According to LDA, La3 Mg4 Sr1 (Cmmm) has an electronic density of states near the Fermi level (within about 0.4 eV) of 1.065 states/eV per atom.
According to LDA, Ag2 O4 Sc1 (I41/a) ([001] axis strained by +1.5%, remaining dimensions unchanged) has a theoretical energy band gap of 0.00 eV.
At the EAM (force field) level, Pd1 Pt1 Ti6 (Pm-3) shows an aggregate compressional wave velocity VP of 4.809 km s⁻¹, a polycrystalline transverse sound velocity of 1.933 km s⁻¹ and a Debye temperature from elastic wave velocities of 251.8 K.
When unstrained C1 V2 (Mo2C type, P-3m1) is measured, the density is 5.75 g/cm³ (x-ray). When unstrained C1 V2 (Mo2C type, pseudohexagonal, P-3m1) is measured, a = 2.906, c = 4.597 Å. At the r²SCAN level, C1 V2 (P-3m1) (biaxially strained by +2% in the (11-20) plane) shows a lattice parameter a of 2.913 angstrom, a lattice parameter c of 4.591 angstrom, a calculated density of 5.691 g cm⁻³, a mean nearest-neighbour (NN) spacing of 2.020 angstrom, a shortest C–neighbor distance in the first coordination shell of 2.020 angstrom and a maximum distance from C to its first-shell neighbors of 2.050 angstrom.
According to mBEEF, Cr5 Re1 (Cmmm) has an electronic density of states near the Fermi level (within about 0.2 eV) of 0.821 states/eV per atom.
At the r²SCAN level, rutile VO2 (strained +1.2% in shear between [110] and [001]) shows an electronic density of states near the Fermi level (within about 0.2 eV) of 0.458 states/eV per atom, a spin polarisation in the vicinity of the Fermi level of 100 %, a largest single-site spin moment (m_max) of 1.118 μ_B, a strain energy Es of 0.571 meV per atom and a shear stress of 1.559 GPa.
At the v2-sregTM level, Ga5 Ru1 U1 (P4/mmm) (remark: not the ground state; doubtful: the run may have ended in a false, metastable or unconverged electronic or spin state) shows an electronic density of states near the Fermi level (within about 0.2 eV) of 0.747 states/eV per atom, a spin polarisation in the vicinity of the Fermi level of 27.15 % and a largest single-site spin moment (m_max) of 1.806 μ_B.
According to GFN1-xTB (tight binding), Al1 As3 Ga3 Sb1 (R3m) (biaxially strained by -1.2% in the (0001) plane) has a strain energy Es of 2.687 meV per atom and a mean in-plane stress σ∥ (positive = tensile) of -1.468 GPa.
According to r²SCAN, Fe6 N2 Si3 (R-3m) (P = 6 GPa) (remark: doubtful) has an electronic density of states near the Fermi level (within about 0.4 eV) of 0.616 states/eV per atom, a spin polarisation in the vicinity of the Fermi level of -18.91 % and a largest single-site spin moment (m_max) of 3.012 μ_B.
At the MACE-MPA-0+D3(BJ) (machine-learned potential) level, Al3 As4 In2 P1 (Imm2) (biaxially strained by +3% in the (001) plane) shows a strain energy Es of 9.837 meV per atom and a mean in-plane stress σ∥ (positive = tensile) of 2.115 GPa.
Experiment gives CeNi (Cmcm) a formation enthalpy of -60.6 kJ/mol (powder, high-temperature direct synthesis calorimetry). At the OFR2 level, CeNi (Pm-3m) shows a formation energy from the elements of -0.16 eV atom⁻¹.
At the HSE06 level, Cr1 H6 Na3 (C2/m) (biaxially strained by -0.5% in the (001) plane) shows a lattice parameter a of 9.295 angstrom, a b-axis lattice constant of 5.383 angstrom, a lattice parameter c of 5.427 angstrom, a calculated density of 1.878 g cm⁻³, a mean nearest-neighbour (NN) spacing of 1.886 angstrom and a shortest Na–neighbor distance in the first coordination shell of 2.186 angstrom.
In experiments on Rb2O (Fm-3m) at ambient pressure, the density is 4 g/cm³. In experiments on Rb2O (cF12, Fm-3m) at ambient pressure, a = 6.75 Å. According to HSE06, antifluorite Rb2O (P = 1.5 GPa) has a lattice parameter a of 6.661 angstrom, a calculated density of 4.201 g cm⁻³, a mean nearest-neighbour (NN) spacing of 2.884 angstrom, a shortest Rb–neighbor distance in the first coordination shell of 2.884 angstrom, a maximum distance from Rb to its first-shell neighbors of 2.884 angstrom and a volumetric strain of -4.913 %.
According to PET-OMat-S (machine-learned potential), Mn1 O8 Rh2 W1 (Cmmm) (biaxially strained by -2.4% in the (100) plane) has a volume of 10.8 A^3/atom.
According to AM05, Mn1 Pt1 Ti1 Zn1 (I-4m2) has a net magnetic moment μ of 0.00 μB/atom.
At the EAM (force field) level, Co1 Mo2 W1 (R-3m) (remark: doubtful: it relaxed to a cell whose proportions differ from the given one's by over 8%) shows a lowest Γ-point phonon frequency excluding acoustic modes (imaginary reported as negative) of 65.83 cm-1.